[PBE0@PBE] Zr₂GeSiO₈ (space group I4̄), Hf_{Zr} center (site 1 of 2), 1 in 4: calculated widest gap near the Fermi level = 6.848 eV, calculated gap between filled and empty levels = 6.848 eV
[PBEsol+D3(BJ)] ordered Ga₀.₂₅Al₀.₇₅N (space group P4̄3m): calculated widest gap near the Fermi level = 3.314 eV, calculated gap between filled and empty levels = 3.314 eV; vs lab value: Ga0.25Al0.75N (alloy, wurtzite, P63mc): band gap 5.25 eV (film, 300 K, deep-UV photoluminescence)
[PBE+D3] zinc-blende GaP, Si_{Ga} center, 25% Si: calculated widest gap near the Fermi level = 1.288 eV, calculated gap between filled and empty levels = 0.000 eV; vs lab value: GaP (F-43m): band gap 2.3 eV (p-type)
[HSE06] orthorhombic BaTiO₃, Va_{Ti}⁰ center, under +2.4% of biaxial strain in the (001) plane, 30-atom cell: calculated widest gap near the Fermi level = 2.864 eV, calculated gap between filled and empty levels = 0.000 eV, net spin moment of the cell = 4 μB, largest spin moment on one atom = 0.501 μB; vs lab value: undoped BaTiO3 (tetragonal, P4mm): band gap 3.3 eV
[PBE+D3(BJ)] Al2PAs (space group Cm): calculated widest gap near the Fermi level = 1.460 eV, calculated gap between filled and empty levels = 1.460 eV
[r2SCAN] In₆P₅As (space group C222), Va_{P}⁰ center (site 1 of 3), 24-atom cell: calculated widest gap near the Fermi level = 0.315 eV, calculated gap between filled and empty levels = 0.000 eV
[HSE06@PBE] MgO (space group I4/mmm), neutral O vacancy, under -1.2% of biaxial strain in the (001) plane, 32-atom cell: calculated widest gap near the Fermi level = 4.061 eV, calculated gap between filled and empty levels = 4.061 eV; vs lab value: undoped MgO (Fm-3m): band gap 7.8 eV (direct)
[HSE06] Cu₂InGaO₄ (space group P6̄m2): calculated widest gap near the Fermi level = 1.626 eV, calculated gap between filled and empty levels = 1.626 eV